Computed values

## Fe₃Re₁₃ (space group No. 38)
MACE-MPA-0 (machine-learned potential) results
volume: 14.3 Å³/atom

## Ni₂MgO₅ (space group No. 63), opposite spins on successive (110) layers
PBEsol results
volume: 12.6 Å³/atom

## Nb₃TaS₈ (space group No. 44)
r2SCAN+D3(BJ) results
volume: 19.1 Å³/atom

## Cr₂IrSbO₈ (space group No. 65), uniaxial strain ∥ [001]: -1.5%
r²SCAN results
remark: doubtful
volume: 10.5 Å³/atom

## Co₄WNb₅ (space group No. 123)
LDA results
volume: 14.0 Å³/atom

## W₂Ta₃ (space group No. 139)
EAM (force field) results
volume: 17.0 Å³/atom

## GaIn₅Sb₅As (space group No. 156)
PET-OMAD-S+D3(BJ) (machine-learned potential) results
volume: 31.4 Å³/atom

## CdMgTe₂ (space group No. 115)
r²SCAN results
volume: 34.5 Å³/atom

## cesium hexabromotantalate(V) (space group No. 12)
vdW-DF-C09 results
remark: doubtful: it relaxed to a cell whose proportions differ from the given one's by over 8%
volume: 33.1 Å³/atom

## C₁₀H₁₆N₂O₃S₄ (space group No. 15)
rVV10 results
volume: 10.2 Å³/atom
expt.: volume 11.05 Å³/atom (300 K, diffraction)

## γ′-Ni3Al (space group Pm-3m), -1.6% uniaxial strain along [111]
EAM (force field) results
volume: 10.9 Å³/atom

## HgRb₂Cs₂Sb₂ (space group No. 166), (0001) biaxial strain, ε = +2%
PET-MAD-S 1.6 (machine-learned potential) results
volume: 54.2 Å³/atom